Computed values

ωB97X predicts that ilmenite-type magnesium metagermanate [R$\bar{3}$, No. 148] (-0.5% uniaxial strain along [0001]) has a theoretical band gap of 11.12 eV. Measurements on unstrained MgGeO3 (Pbca) find an optical gap of 5.68 eV (polycrystal, 295 K, diffuse reflectance).

r²SCAN+SOC predicts that Ir2Si [I4/mmm] (on the lattice of Pt2Si) has a theoretical band gap of 0.00 eV.

HSE06+D3 gives ordered BeSe$_{0.75}$S$_{0.25}$ [I4mm, No. 107] a theoretical band gap of 3.75 eV.

DD-RSH-CAM predicts that CaZrGeO5 [C2/c] (+1.6% biaxial strain in the (001) plane) has a theoretical band gap of 7.30 eV.

HSE predicts that Sn$_{2}$AuCo [P$\bar{3}$m1, No. 164] has a theoretical band gap of 0.00 eV.

M06-HF predicts that SnZrBa$_{2}$N$_{4}$ [I$\bar{4}$, No. 82] has a theoretical band gap of 8.35 eV.

HSE gives Ga$_{2}$PN [P$\bar{4}$m2, No. 115] a theoretical band gap of 0.34 eV.

HSE predicts that Zn$_{4}$CaSe$_{4}$Te [Imm2, No. 44] (+3% shear strain between [100] and [010]) has a theoretical band gap of 1.99 eV.

HSE predicts that ordered Ge$_{0.3}$Si$_{0.7}$ [Imm2, No. 44] has a theoretical band gap of 0.95 eV. In experiments on Ge0.3Si0.7 (alloy, amorphous), the optical gap is 1.5 eV (film, hydrogenated (a-Si1-xGex:H)).

AM05 gives Sr$_{3}$S$_{2}$Se [P$\bar{3}$m1, No. 164] (on the lattice of Ba3S2Se) a theoretical band gap of 2.53 eV.

GW (G₀W₀@PBE) predicts that NiAs-type niobium(II) sulfide [P6$_{3}$/mmc, No. 194] (started as NiAs type) has a theoretical band gap of 0.00 eV.

HSE gives Hg3S2Se [Immm] (on the lattice of Cd3S2Se) a theoretical band gap of 0.00 eV.

SCAN0 predicts that Mg3BN3 [P63/mmc] (at 4 GPa) has a theoretical band gap of 3.55 eV.

r²SCAN+rVV10 predicts that BaSrNi4 [Immm] has a theoretical band gap of 0.00 eV.

ωB97X predicts that NaMgBN2 [I-4m2] has a theoretical band gap of 7.37 eV.

DD-RSH-CAM gives hexagonal zinc monosulfide (-2.4% uniaxial strain along [11-20]) a theoretical band gap of 3.93 eV. In the lab, unstrained ZnS (2H, P63mc) shows a band gap of 3.91 eV (2 K, gap at Gamma).